DFT (PBEsol) predicts that YHf4Ru5 in P4/mmm has a density of states within about 0.2 eV of the Fermi level of 0.238 states/eV per atom. r²SCAN+rVV10 gives Sn2Au2Sb in Cmc21 a density of states within about 0.4 eV of the Fermi level of 0.380 states/eV per atom. BEEF-vdW gives the Cr(Sn) defect in diamond cubic Sn (1 in 32) a density of states within about 0.4 eV of the Fermi level of 0.213 states/eV per atom and a largest spin moment on one atom of 3.475 μB. HSE06 hybrid DFT predicts that the Sr(In)[0] defect (14-fold site) in In5Sr in P6/mmm (36-atom cell) (remark: doubtful) has a density of states within about 0.4 eV of the Fermi level of 0.484 states/eV per atom. DFT-LDA predicts that GaAu5CaGe in Imm2 (remark: doubtful: it includes the strain energy of another functional's geometry) has an energy of mixing from CaAu5Ga2 and CaAu5Ge2 in the Immm structure of -1.493 meV/atom. EAM (force field) predicts that Ni3Pt2 in Pm has a volume of 12.2 Å³/atom. TM predicts that a sheet of TaHf2Se3Te3 in Cm (1 layer) (remark: doubtful: it includes the strain energy of another functional's geometry) has an energy of formation of -0.86 eV/atom. HSE06 hybrid DFT predicts that a (110)-oriented InP surface (18.7 Å film) has an electron affinity of 3.93 eV. Experiment gives it an electron affinity of 4.4 eV ((110) face, derived from the photoelectric threshold). rigid-ion Morse (force field) predicts that Ba3ZnNi2O6 in C2 has a volume of 17.2 Å³/atom. PET-OMat-S (machine-learned potential) predicts that a (100)-oriented InNi2La2 surface in P4/mbm (7.5 Å film) has a surface energy of 0.95 J/m2. r2SCAN meta-GGA predicts that the Ga(Al)[0] defect (site 2 of 2) in ordered IrGa0.2Al0.8 in P4/mmm (40-atom cell) has a density of states within about 0.4 eV of the Fermi level of 0.362 states/eV per atom. HSE06 hybrid DFT gives a (100)-oriented Nb2Te3 surface in C2/m (18.6 Å film) a work function of 4.75 eV.